formula; space group; system; method; remark; result; experiment
MgRuCoSi; F-43m; (110) surface, 8.2 Å film; HISS; -; calculated band gap E_g 0.00 eV; -
Hf₅W; Cmmm; -; WC; -; atomic volume 20.5 Å3/atom; -
HfMgZr₆; P4/mmm; Ti at the Zr position (next to 4 Hf and 8 Zr), substituted fraction x = 1/24; r2SCAN; -; DOS within ~0.4 eV of E_F 1.161 states/eV per atom; -
calcium zinc oxysulfide (CaZnOS); P6₃mc; (11-20) surface, t_film = 3.7 Å; r2SCAN+D3(BJ)-ATM; -; calculated band gap E_g 3.61 eV; bulk CaZnOS (P63mc): band gap 4.27 eV (powder, diffuse reflectance)
AgInTi(11-20) surface; P6₃/mmc; t_film = 4.6 Å; r2SCAN+D3(BJ); -; surface formation energy 1.29 J/m²; -
Ni₄SiY; Cmmm; -; PBEsol; -; DOS within ~0.4 eV of E_F 0.627 states/eV per atom; -
Co2Pd6Ni; Fmmm; (100) surface, 3.8 Å film; r2SCAN; -; magnetic moment per atom 0.81 μ_B/atom; -
Mg₂PtSn; P4/mmm; -; MACE-MPA-0 (machine-learned potential); -; bulk elastic modulus 60 GPa; -
Al₅Co₄V(101) surface; P4/mmm; t_film = 5.5 Å; PBEsol; -; E_vac − E_F 4.24 eV; -
La3Ru2; R-3c; Zr substituting for La, 1 in 18; r2SCAN+SOC; -; DOS within ~0.4 eV of E_F 0.550 states/eV per atom; -
Ag₃Ca₂Y₄; Amm2; -; r2SCAN; -; "DOS within ~0.4 eV of E_F 0.885 states/eV per atom; mixing energy relative to Ca₂Ag and Y₂Ag in the P-62m structure 61.42 meV per atom"; -
As₆GaIn₆P; Cm; -; B3LYP; -; "calculated width of the largest electronic gap close to E_F 0.429 eV; calculated HOMO-LUMO energy gap ΔE_HL 0.429 eV"; -
AcAt3; P63/m; (0001) surface, 4.9 Å film; HSE06; -; E_vac − E_VBM 6.98 eV; -
Sc6IrAs2; P-62m; (10-10) surface, 12.6 Å film; r2SCAN; -; surface formation energy 0.92 J/m²; -
AlCu₁₄Sn; Amm2; neutral B interstitial defect, 48-site supercell; vdW-DF2; -; DOS within ~0.4 eV of E_F 0.285 states/eV per atom; -
AlNb₂O₈Sc; Cm; neutral O-site vacancy (site 3 of 8), 36-site supercell; HSE06; doubtful: the result may have an error that comes from the set-up or the analysis; maximum spin magnetic moment on a single atom 0.628 Bohr magnetons; -
As₂Fr₂Sb; C2/m; -; HSE06; -; "harmonic mean of the directional hole effective masses 0.585 mₑ; mixing energy relative to Fr₂Sb₃ and Fr₂As₃ in the Fmmm structure 16.13 meV per atom"; -
As₃Mo₃Rb₂; P-6m2; -; r2SCAN; -; DOS within ~0.4 eV of E_F 0.502 states/eV per atom; -
Br₄Cs₃F₄Rb; Amm2; -; r2SCAN+D4; -; mixing energy relative to RbBrF and CsBrF in the I4/mmm structure 5.683 meV per atom; -
ordered GaTe₀.₃₇₅Se₀.₆₂₅; Pm; neutral Te self-interstitial, 32-site supercell; HSE06+D3(BJ); -; "calculated width of the largest electronic gap close to E_F 1.179 eV; calculated HOMO-LUMO energy gap ΔE_HL 1.179 eV"; -
AgCa₂Ga₃Pt₄; P-4m2; neutral Pt-site vacancy (site 1 of 3), vs. pure elements, 30 atoms/cell; HSE06; doubtful: it includes the strain energy of another functional's geometry; ΔE_f 2.12 eV; -
Na2CN2; C2/m; (010) surface, 9.9 Å film; HISS; -; calculated direct band gap 4.440 eV; -
BaCO3; Ama2; Na substituting for Ba, 1 in 6; r2SCAN; -; "net spin magnetization integrated over the cell 1 Bohr magnetons; maximum spin magnetic moment on a single atom 0.079 Bohr magnetons"; -
Ca₂Ga₃Ir₄Zn; P-4m2; -; HSE03; -; DOS within ~0.4 eV of E_F 0.315 states/eV per atom; -
MoRh₂(001) surface; Pnma; t_film = 12.3 Å; r2SCAN; -; surface formation energy 2.97 J/m²; -
TiSnSe4; P-1; In substituting for Sn, 1 in 4; HSE06+D3(BJ); doubtful: it includes the strain energy of another functional's geometry; substitution energy 0.36 eV; -
Al₇Ti; C2/m; -; r2SCAN; -; DOS within ~0.4 eV of E_F 0.466 states/eV per atom; -
AsRhSr; P2₁3; -; r2SCAN; -; atomic volume 23.2 Å3/atom; -
CsK₂O₄Os; I-4m2; Ir at the Os position, substituted fraction x = 1/4; r2SCAN+D3(BJ)-ATM; -; "DOS within ~0.4 eV of E_F 0.315 states/eV per atom; degree of spin polarisation around E_F 95.56 %; net spin magnetization integrated over the cell 5 Bohr magnetons; maximum spin magnetic moment on a single atom 1.020 Bohr magnetons"; -
T′-La2CuO4; I4/mmm; K substituting for La, 1 in 10; MACE-MPA-0 (machine-learned potential); -; substitution energy 7.82 eV; -
Ni₃Rh₂(001) surface; Immm; t_film = 6.4 Å; WC; -; "DOS within ~0.2 eV of E_F 1.967 states/eV per atom; degree of spin polarisation around E_F -40.46 %; maximum spin magnetic moment on a single atom 0.817 Bohr magnetons"; -
CuGa₅Ti₄; P4/m; -; PET-OMAD-S (machine-learned potential); -; formation enthalpy -0.45 eV/atom; -